Simulation summary

[r2SCAN] MgHg3S2TeSe in Pm: cell volume per atom = 28.4 Å³/atom
[HSE06] SrPdNiAl5 in Imm2: near-Fermi-level density of states (DOS, window half-width ≈ 0.2 eV) = 0.260 states/eV per atom, modulus of rigidity (Hill average) = 53.19 GPa, VRH-averaged elastic modulus E = 131.2 GPa, ν_VRH = 0.233, vL (polycrystal) = 5.874 km s⁻¹, polycrystalline shear wave velocity = 3.465 km s⁻¹
[LDA] SrAl2SnO6 in P-3m1: reciprocal of the direction-averaged inverse hole effective mass = 2.776 m_0
[EAM (force field)] Zr2Ti2Ag in Cmmm: cell volume per atom = 19.8 Å³/atom
[PET-OMat-S (machine-learned potential)] CoSi2 in Pnnm: cell volume per atom = 13.2 Å³/atom [measured: CoSi2 (Fm-3m): volume 12.87 Å³/atom (diffraction)]
[HSE06] Ba2Pd3Bi3 in Immm: near-Fermi-level density of states (DOS, window half-width ≈ 0.4 eV) = 0.265 states/eV per atom
[r2SCAN] WC (tungsten monocarbide) in P4/nmm (remark: doubtful: two programs disagree under PBEsol): extinction coefficient k at 589 nm = 3.970, extinction coefficient k at 193 nm = 2.108
[r2SCAN+D3(BJ)] C26H16O2 in P2_1/c, +1% biaxial strain in the (010) plane: reciprocal of the direction-averaged inverse hole effective mass = 1.982 m_0
[GAM] Yb3InC in Pm-3m: cell volume per atom = 26.4 Å³/atom
[HSE06] Au3AgIn3Sb2 in I-4m2, -1% biaxial strain in the (110) plane: near-Fermi-level density of states (DOS, window half-width ≈ 0.2 eV) = 0.232 states/eV per atom, energy difference ΔE with respect to the unstrained lattice = 0.850 meV atom⁻¹, mean in-plane stress σ∥ (positive = tensile) = -0.664 GPa
[MACE-MPA-0 (machine-learned potential)] Ca4ZnO5 in I4: cell volume per atom = 13.4 Å³/atom
[PET-OMAD-S (machine-learned potential)] Ag7Al in Fm-3m: frequency of the lowest Γ-point optical mode (negative values denote imaginary frequencies) = 46.99 1/cm
[AM05] delafossite YCuO2 in R-3m, +1% biaxial strain in the (0001) plane: theoretical energy band gap = 2.65 eV [measured: unstrained YCuO2 (phase not stated): optical gap 3.5 eV]
[EAM (force field)] Ta3Ni4 in I4/mmm (remark: doubtful: it relaxed to a cell whose proportions differ from the given one's by over 8%): cell volume per atom = 13.5 Å³/atom
[r2SCAN+D3(BJ)] CH4N2Se in P-42_1m, +2% biaxial strain in the (001) plane (remark: doubtful: the result may have an error that comes from the set-up or the analysis): average electron effective mass = 2.09 m_0
[M06-HF] NiSiS in Pca2_1: theoretical energy band gap = 5.32 eV
[HSE06] Pd3In in Fm-3m, on the lattice of Pd3Al: near-Fermi-level density of states (DOS, window half-width ≈ 0.2 eV) = 0.268 states/eV per atom, ⟨vF⟩ = 9.681 10⁵ m/s
[LDA] Zn3InAlSe6 in R3 (remark: doubtful: it includes the strain energy of another functional's geometry): formation energy = -0.63 eV atom⁻¹
[vdW-DF-cx] C14H8S6 in P21/c, at 4 GPa: average electron effective mass = 1.60 m_0
[BEEF-vdW] Ag3CuSe2 in R32: near-Fermi-level density of states (DOS, window half-width ≈ 0.2 eV) = 0.067 states/eV per atom
[PET-OMat-S (machine-learned potential)] La2PdNiPb2 in P-6m2: bulk modulus B0 = 65 GPa
[PET-MAD-S 1.6 (machine-learned potential)] Pt3Ag5 in P4/mmm: cell volume per atom = 16.5 Å³/atom
[EAM (force field)] FeCo2Pt5 in Cm: cell volume per atom = 13.4 Å³/atom
[EAM (force field)] Pd8AgAu in P2/m: cell volume per atom = 15.1 Å³/atom